Simulation summary

1. CuAuSn [I4/mmm], (001) surface, 19.2 Å film: PBE (remark: doubtful: it includes the strain energy of another functional's geometry) γ_surf 0.67 J/m2
2. Sc2Se2Te, neutral vacancy on the Te sublattice in a sheet, 35-atom supercell: PBEsol (remark: doubtful: the moment doesn't fit the electron count, so bands are partly filled on this k-mesh) net spin magnetization integrated over the cell 1.232 μB, maximum site-projected spin moment 0.142 μB
3. trigonal W2SnS6 [#156], As substitutional on S (site 3 of 6), 1 of 24 replaced: PBE+D3(BJ) average DOS within approximately ±0.4 eV of the Fermi level 0.136 states/eV per atom
4. rhombohedral TiNbRu4Al2 [#166], Hf substitutional on Nb, 1 of 4 replaced: PW91 (remark: doubtful) average DOS within approximately ±0.4 eV of the Fermi level 0.543 states/eV per atom
5. cubic lithium bismuthide, neutral vacancy on the Bi sublattice, 32-atom supercell: PBE (remark: doubtful: the moment doesn't fit the electron count, so bands are partly filled on this k-mesh) net spin magnetization integrated over the cell 0.555 μB, maximum site-projected spin moment 0.007 μB
6. ThB12 [Fm-3m], (001) surface, 3.8 Å film: PET-OMat-S (machine-learned potential) γ_surf 2.89 J/m2
7. cubic Si7C [#215]: PBE average DOS within approximately ±0.4 eV of the Fermi level 0.086 states/eV per atom
8. Cd3HgTe2S2 [Cm]: Stillinger-Weber (force field) bulk modulus 51 GPa
9. trigonal MgHgZnTe3 [#156], (11-20) facet, 6.7 Å slab: PBEsol γ_surf 0.28 J/m2
10. NiSi [Pmmn]: PBEsol mean atomic volume 11.3 A^3/atom [experiment: NiSi (Pnma): volume = 12.09 Å³/atom (diffraction)]
11. orthorhombic lithium metasilicate [#36], (110) facet, 9.3 Å slab: r2SCAN ionization potential (IP) 5.98 eV
12. orthorhombic LaAu [#63], at a (001) biaxial strain of -0.5%: vdW-DF average DOS within approximately ±0.4 eV of the Fermi level 0.823 states/eV per atom